In the lab, unstrained Mn3Ge (hexagonal, breathing kagome, P63/mmc) shows an ordered moment of 2.2 μB (for Mn, 10 K, polarized neutron diffraction). r²SCAN predicts that hexagonal Mn3Ge in P63/mmc (+2.4% biaxial strain in the (0001) plane, other dimensions held) has a density of states within about 0.2 eV of the Fermi level of 0.756 states/eV per atom, a spin polarisation near the Fermi level of -41.74 %, a largest spin moment on one atom of 3.738 μB, an energy relative to the unstrained cell of 6.484 meV/atom and a mean in-plane stress, positive in tension of 2.911 GPa. rev-vdW-DF2 gives monoclinic HgPb2Cl4 in C2/m, No. 12 a bulk modulus of 9 GPa. r²SCAN predicts that trigonal Al2Ga2N3As in P3m1, No. 156 has a density of 4.793 g/cm³, a mean distance to the nearest neighbour of 1.991 Å, a lattice constant a of 3.330 Å, a lattice constant c of 11.20 Å and a mean distance from the N site to its 4 nearest neighbours of 1.986 Å. GGA-PBEsol gives monoclinic Ta10NiPt in C2/m, No. 12 a transverse speed of sound in a polycrystal of 2.089 km/s and an elastic Debye temperature of 273.1 K. r2SCAN+rVV10 gives monoclinic NbP2 in C2/m, No. 12 (+3.6% uniaxial strain along [010]) a volume of 16.3 Å³ per atom. r2SCAN+SOC gives tetragonal Sr2NbO4 in I4/mmm, No. 139 a density of states within about 0.2 eV of the Fermi level of 0.416 states/eV per atom. OFR2 predicts that trigonal HfTiN2 in P-3m1, No. 164 (remark: doubtful: it includes the strain energy of another functional's geometry) has a formation energy of -1.88 eV per atom. MACE-MPA-0 (machine-learned potential) gives TiMnAlGa in I4/mmm a volume of 14.8 Å³ per atom. SevenNet-l3i5 (machine-learned potential) predicts that cubic Sr2AuCu in Fm-3m, No. 225 has a shear modulus (Hill average) of 12.65 GPa, a Young's modulus (Hill average) of 33.52 GPa, an elastic constant C11 of 53.57 GPa, an elastic constant C12 of 20.92 GPa, an elastic constant C44 of 10.66 GPa and a Poisson's ratio (Hill average) of 0.324. r2SCAN+SOC predicts that tetragonal LiAgGa2Te4 in I-4, No. 82 has a volume of 30.4 Å³ per atom. r²SCAN predicts that tetragonal ZrGaAl2 in I4/mmm, No. 139 has a lowest optical phonon at the zone centre (negative if imaginary) of 69.88 cm⁻¹. Stillinger-Weber (force field) gives rhombohedral CdZn3Se4 in R3m, No. 160 (remark: without LO-TO splitting) a highest zone-center phonon frequency of 329 cm⁻¹. GGA-PBEsol gives orthorhombic Cd2ZnSe3 in Cmc2_1, No. 36 a volume of 26.1 Å³ per atom. In experiments on SnS2 (P-3m1), the highest zone-centre phonon is 339 cm⁻¹ (single crystal, room-temperature far-infrared reflectivity). LDA gives 2H-SnS2 in P-3m1, No. 164 (remark: doubtful: it relaxed to a cell whose proportions differ from the given one's by over 8%; without LO-TO splitting) a highest zone-center phonon frequency of 335 cm⁻¹. RPA@PBEsol gives Cu3Co in R-3m (remark: doubtful: it includes the strain energy of another functional's geometry) a formation energy of 0.13 eV per atom. r2SCAN+rVV10 gives tetragonal InP in P4/nmm, No. 129 (remark: doubtful) a density of states within about 0.2 eV of the Fermi level of 0.357 states/eV per atom and a mean Fermi velocity of 3.323 10⁵ m/s. When unstrained HgSe (F-43m) is measured, the volume is 28.15 Å³/atom (diffraction). r²SCAN predicts that tiemannite (HgSe) (+2% biaxial strain in the (110) plane) has a volume of 30.1 Å³ per atom. HSE predicts that monoclinic Cs2KInBrCl3 in Pm, No. 6 has a calculated band gap of 4.04 eV. MEAM (force field) predicts that orthorhombic MnCoNi4 in Pmm2, No. 25 (at 5 GPa) has a volume of 10.9 Å³ per atom. HSE12s gives orthorhombic TaNbAsP in Pmm2, No. 25 (-1% biaxial strain in the (001) plane) a calculated band gap of 0.00 eV. r²SCAN gives Fr3Cs3H2Br4 in C2/m a mean distance from the Br site to its 6 nearest neighbours of 3.661 Å. r2SCAN+D3(BJ) gives monoclinic ZrTiTe4 in P2/m, No. 10 (+3.6% shear strain between [010] and [100]) (remark: doubtful) a density of states within about 0.2 eV of the Fermi level of 0.304 states/eV per atom. LDA gives monoclinic Cs2Li2Cd2Te3Se in C2, No. 5 (remark: doubtful: it includes the strain energy of another functional's geometry) a formation energy of -0.92 eV per atom. GGA-PBEsol gives monoclinic Ba2InSn3 in Cm, No. 8 a density of 6.442 g/cm³, a mean distance to the nearest neighbour of 3.190 Å, a lattice constant a of 12.51 Å, a lattice constant b of 4.930 Å, a lattice constant c of 7.953 Å and a β of the conventional cell of 128.4 °.